Compound & Space group & System & experiment & Method & Remark & Atomic volume [Å3/atom] \\
\hline
Cs5CuO2Te & P4/mmm, #123 & at a pressure of 0.5 GPa & - & DFT (PBEsol) & - & 35.4 \\
WTi2C3 & Amm2 & - & - & PET-OMat-S (machine-learned potential) & - & 10.7 \\
W2InGaO8 & Imm2 & - & - & hybrid DFT (HSE06) & - & 11.3 \\
Ti2WAl5 & Pmmm, #47 & - & - & hybrid DFT (HSE06) & - & 15.5 \\
SrYAgS3 & Cmcm, #63 & - & - & PET-OMat-S (machine-learned potential) & - & 23.3 \\
ZnIn3AsTe4 & P1, #1 & - & - & DFT (r2SCAN) & - & 33.0 \\
Sc2NbSiO7 & Cm, #8 & - & - & hybrid DFT (HSE06) & - & 12.7 \\
CrPtPdCu & F222 & - & - & PET-OMat-S (machine-learned potential) & - & 14.1 \\
SrPt2Cd3 & P6/mmm, #191 & - & - & hybrid DFT (HSE06) & - & 22.3 \\
K2CdSiTe4 & I-42m, #121 & - & - & DFT (PBEsol) & - & 31.9 \\
HfTe & P-6m2, #187 & - & - & GAM & doubtful: it relaxed to a cell whose proportions differ from the given one's by over 8% & 22.9 \\
ZrGeO4 & Cmmm & -3% biaxial strain in the (001) plane & unstrained ZrGeO4 (I41/a): volume 10.41 Å³/atom (diffraction) & MACE-MPA-0 (machine-learned potential) & - & 11.1 \\
CsRb2InCl4 & P2/m, #10 & - & - & PET-OMat-S (machine-learned potential) & - & 38.3 \\
ScCoC2 & P4/nmm & - & - & DFT (PBEsol) & - & 9.8 \\
Mn2SnNi9 & P-3m1, #164 & - & - & DFT (PBEsol) & - & 11.3 \\
Cd2HgSe3 & Cm, #8 & - & - & Stillinger-Weber (force field) & - & 27.8 \\
Cd4SnSe5 & I4/mmm, #139 & uniaxial strain ε = +2% along [110] & - & DFT (LDA) & - & 22.8 \\
In4BSb5 & Imm2 & +1% biaxial strain in the (001) plane & - & HSE03 & - & 31.5 \\
Rb3NaH4Po4 & Imm2 & - & - & HISS & - & 32.5 \\
MgTiNi4 & F-43m, #216 & - & - & LAK & - & 12.9 \\
Nb2Si & I4/mcm, #140 & - & - & r2SCAN+SOC & - & 16.3 \\
Hf2AlC & C2/m, #12 & - & - & PET-OMat-S (machine-learned potential) & - & 16.7 \\
Au3Al & P4/mmm, #123 & - & - & DFT (PBEsol) & - & 16.5 \\
MoPd3 & I4/mmm, #139 & - & - & SevenNet-0 (machine-learned potential) & - & 15.3 \\